DFT results

crystal  symmetry  system  functional  total magnetic moment per atom [μ_B/atom]  measured
Co  #139  -  DFT (PBE)  1.7  Co (hcp, P63/mmc): saturation moment per atom 1.74 μB (bulk)
lead ruthenium tantalum oxide Pb2RuTaO6  #25  -  rev-vdW-DF2  0.1  -
cesium gallium manganese oxide CsGaMnO4  #44  -  PBE+U  0.4  -
potassium sodium cobalt oxide KNa2Co2O4  #43  -  r2SCAN meta-GGA  0.1  -
Fe-Co-Ni compound Fe3CoNi8  #10  -  DFT (PBEsol)  1.3  -
Fe2SeTe  P4/nmm  -  revPBE  1.0  -
calcium copper vanadium oxide Ca2Cu2VO5  #65  -  PBE+U  0.0  -
CuAgCr2Ti2S8  Imm2  -  r2SCAN meta-GGA  0.4  -
CaMn2SbBi  P3m1  +0.8% uniaxial strain along [11-20]  DFT (PBEsol)  0.0  -
barium ruthenium tantalum oxide Ba2RuTaO6  #225  -  WC  0.1  -
CrSBr  Pmmn  -  rSCAN  1.0  saturation moment per atom 0.9167 μB (orthorhombic layered van der Waals, single crystal, in a saturating field, magnetization)
Cr-Fe-Pt-Ni compound CrFePtNi  #25  -  revTPSS  0.0  -